Calculated properties

Crystal; Symmetry; Case; Theory; Remark; Heat of formation [eV per atom]; measured
SnTiS2TeSe; -; atomically thin sheet; PBEsol; doubtful: it includes the strain energy of another functional's geometry; -0.67; -
trigonal SnMg2S3; P-3m1, trigonal; -; r2SCAN; -; -1.21; -
SbI3Cl2F6; P-1; -; PBE+D3(BJ); -; -1.39; -
monoclinic SnZrSe4; P2/m, monoclinic; -; MACE-MPA-0 (machine-learned potential); doubtful: it includes the strain energy of another functional's geometry; -0.78; -
orthorhombic Ga2InP3; Cmc21, orthorhombic; -; r2SCAN; -; -0.44; -
tetragonal SnCuO2; P4mm, tetragonal; -; LDA; doubtful: it includes the strain energy of another functional's geometry; -0.99; -
rhombohedral AlGaO3; R32, rhombohedral; -; LAK; doubtful: it includes the strain energy of another functional's geometry; -2.74; -
orthorhombic barium chloride; Pnma, orthorhombic; -; RPBE+D3; doubtful: it includes the strain energy of another functional's geometry; -2.65; formation enthalpy -2.965 eV/atom (298 K)
PtSn4-type Sn4Ir; -; -; PET-OMAD-S (machine-learned potential); -; -0.24; -
orthorhombic ordered CaSn0.5Ge0.5; Amm2, orthorhombic; -; PBEsol; -; -0.69; -
rhombohedral Mg3CaTe8; R-3, rhombohedral; -; PBE; doubtful: it includes the strain energy of another functional's geometry; -0.68; -
In4PAs2Sb; Pmm2; -; PBEsol; -; -0.15; -
tetragonal CoIrRu2; I4/mmm, tetragonal; -; SevenNet-l3i5 (machine-learned potential); -; 0.06; -
B33 HfNi; Cmcm; -; SevenNet-l3i5 (machine-learned potential); -; -0.54; formation enthalpy -96.7 kJ/mol (by direct synthesis calorimetry)
ZnAlGaSe4; I-4; -; PBE; -; -0.74; -
rhombohedral gallium phosphide (GaP); R-3m, rhombohedral; -; LDA; -; -0.29; GaP (F-43m): formation enthalpy -101 kJ/mol, or -0.523 eV/atom